crystal & symmetry & case & functional & remark & result & observed \\
\hline
Cu$_{3}$NbTe$_{2}$S$_{2}$ & No. 35 & - & hybrid DFT (HSE06) & - & calculated energy band gap 1.66 eV & - \\
Li$_{2}$Ce$_{4}$N$_{4}$S$_{3}$ & No. 166 & (0001) surface & r2SCAN+rVV10 & - & γ$_{surf}$ 0.48 J/m^2 & - \\
Ti Σ7(21-30) GB + 2Ni & - & - & DFT-PBE & - & work of separation 3.40 J/m^2; mean solute segregation energy -0.924 eV per solute; segregation energy E$_{seg}$ of the most weakly bound solute atom -1.06 eV & - \\
Tl$_{2}$Mg$_{2}$Te$_{3}$ & No. 164 & - & r2SCAN+rVV10 & - & ρ 6.12 g cm⁻³; E$_{coh}$ 2.92 eV atom⁻¹ & - \\
Cs$_{2}$NiF$_{6}$ & No. 225 & - & DD-r2SCANH with spin-orbit coupling & - & calculated energy band gap 7.83 eV & - \\
CuZnS2 & I-42d & (110) surface & DFT (r2SCAN) & - & workfunction 6.04 eV & - \\
Co$_{2}$NiCu & No. 166 & - & DFT (r2SCAN) & the magnetic order is undecided & magnetization M 0.00 Bohr magnetons per atom & - \\
Ba$_{2}$ZrSnO$_{6}$ & No. 225 & - & hybrid DFT (HSE06) & - & calculated E$_{g}$^dir 5.89 eV & BaZr0.5Sn0.5O3 (alloy, Pm-3m): band gap = 4.2 eV (UV-vis diffuse reflectance at room temperature) \\
zb-AlGaN$_{2}$ layer (thickness d = 20 µm, doping N = 4 × 10¹⁵ cm⁻³) & - & - & Golden-rule ionisation rates on PBE orbitals with energies corrected to HSE06 & - & hole impact-ionization threshold E$_{th}$ 5.27 eV & - \\
ZrTi$_{2}$Si & No. 82 & - & DFT (r2SCAN) & - & volume 17.9 Å³ per atom & - \\
+0.11%-strained Si with [As] = 5.7 × 10¹⁴ cm⁻³ & - & - & VASP (PBEsol) & - & dopant ionization energy 35.3 meV; ⟨r²⟩^(1/2) 3.09 nm; freeze-out temperature 58.6 K & - \\
HfZrSb & No. 139 & - & DFT (r2SCAN) & - & ρ 9.71 g cm⁻³; E$_{coh}$ 5.52 eV atom⁻¹; density of states at the Fermi level 0.566 per eV per atom & - \\